Calculated properties

We ran r2SCAN+rVV10 on sulvanite-type TaCu<sub>3</sub>Te<sub>4</sub> and found that its shear modulus is 25 GPa and its Young's modulus is 62 GPa. We ran r²SCAN on MgAu5 (P-62m) and found that its shear modulus is 27 GPa and its Young's modulus is 76 GPa. We ran DFT-LDA on W<sub>5</sub>Ta<sub>2</sub> (R-3m) and found that its shear modulus is 131 GPa and its Young's modulus is 343 GPa. We ran GGA-PBEsol on Ti3Co4Ga (R-3m) and found that its shear modulus is 89 GPa and its Young's modulus is 230 GPa. When Pb<sub>2</sub>CaBr<sub>6</sub> (R-3m) is calculated with r2SCAN+rVV10, the shear modulus is 8 GPa and the Young's modulus is 20 GPa. When VTa<sub>3</sub>Gd<sub>12</sub>O<sub>28</sub> (C2/m) is calculated with r²SCAN, the shear modulus is 81 GPa and the Young's modulus is 204 GPa. When Hf<sub>5</sub>ScN<sub>4</sub> (C2/m) is calculated with r²SCAN, the shear modulus is 119 GPa and the Young's modulus is 298 GPa. When MnSi<sub>17</sub>N<sub>24</sub> (Pm) is calculated with r²SCAN, the shear modulus is 112 GPa and the Young's modulus is 292 GPa. We ran r2SCAN+rVV10 on D03 WTa<sub>3</sub> and found that its shear modulus is 77 GPa and its Young's modulus is 209 GPa. We ran r²SCAN on In<sub>3</sub>CoBi<sub>12</sub>O<sub>28</sub> (C2) and found that its shear modulus is 51 GPa and its Young's modulus is 132 GPa. When IrGa<sub>15</sub>Se<sub>40</sub> (P1) is calculated with r2SCAN+rVV10, the shear modulus is 13 GPa and the Young's modulus is 33 GPa. When KPO2NH (R-3) is calculated with r²SCAN, the shear modulus is 19 GPa and the Young's modulus is 49 GPa. We ran r²SCAN on Ca16IrSi7O32 (Cm) and found that its shear modulus is 48 GPa and its Young's modulus is 124 GPa. We ran r²SCAN on Mg8AuBe7Si16P32 (I-4) and found that its shear modulus is 48 GPa and its Young's modulus is 122 GPa. When InCdPSe (R3m) is calculated with r²SCAN, the shear modulus is 24 GPa and the Young's modulus is 64 GPa. We ran r2SCAN+U on V<sub>4</sub>Si<sub>4</sub>O<sub>13</sub> (P-1) and found that its shear modulus is 55 GPa and its Young's modulus is 143 GPa. When MnGe<sub>2</sub> (I4/mcm) is calculated with r²SCAN, the shear modulus is 65 GPa and the Young's modulus is 157 GPa. When GdSb<sub>2</sub>O<sub>4</sub>I (P2<sub>1</sub>/c) is calculated with r²SCAN, the shear modulus is 31 GPa and the Young's modulus is 75 GPa. We ran r2SCAN+rVV10 on HgNi<sub>6</sub>La<sub>12</sub> (Im-3) and found that its shear modulus is 14 GPa and its Young's modulus is 37 GPa. We ran r2SCAN+rVV10 on SrCu2GeS4 (I-42m) and found that its shear modulus is 22 GPa and its Young's modulus is 59 GPa. When ZnNi<sub>6</sub>La<sub>12</sub> (Im-3) is calculated with r²SCAN, the shear modulus is 13 GPa and the Young's modulus is 36 GPa. We ran r²SCAN on Hf<sub>3</sub>GeN<sub>2</sub> (P6<sub>3</sub>/mmc) and found that its shear modulus is 112 GPa and its Young's modulus is 284 GPa. When CaTeO<sub>3</sub> (P2<sub>1</sub>) is calculated with r2SCAN+rVV10, the shear modulus is 22 GPa and the Young's modulus is 55 GPa. We ran r²SCAN on NiSmSi<sub>3</sub> (Cmmm) and found that its shear modulus is 93 GPa and its Young's modulus is 223 GPa. We ran r²SCAN on Ti<sub>3</sub>C<sub>2</sub>N (Immm) and found that its shear modulus is 214 GPa and its Young's modulus is 511 GPa. We ran r²SCAN on zinc-blende AlN and found that its shear modulus is 132 GPa and its Young's modulus is 328 GPa. Experimentally, AlN (P63mc) has a shear modulus of 131 GPa and a Young's modulus of 300 GPa (ceramic, 95% purity, zero open porosity). When Ba6La2Ga4O15 (Cc) is calculated with r²SCAN, the shear modulus is 41 GPa and the Young's modulus is 107 GPa. When BiSb<sub>24</sub>As<sub>7</sub>S<sub>48</sub> (Cm) is calculated with r2SCAN+D4, the shear modulus is 15 GPa and the Young's modulus is 37 GPa. We ran r²SCAN on VFe (Pm-3m) and found that its shear modulus is 94 GPa and its Young's modulus is 221 GPa. When it is measured, the shear modulus is 65.6 GPa (ultrasonic pulse-echo). We ran r²SCAN on Sn<sub>2</sub>CuCoZr<sub>2</sub> (I-42d) and found that its shear modulus is 75 GPa and its Young's modulus is 189 GPa. When NiHg<sub>2</sub>TeO<sub>6</sub> (R-3) is calculated with r²SCAN, the shear modulus is 63 GPa and the Young's modulus is 167 GPa. We ran r²SCAN on Al<sub>2</sub>CaAs<sub>2</sub> (R-3m) and found that its shear modulus is 44 GPa and its Young's modulus is 108 GPa.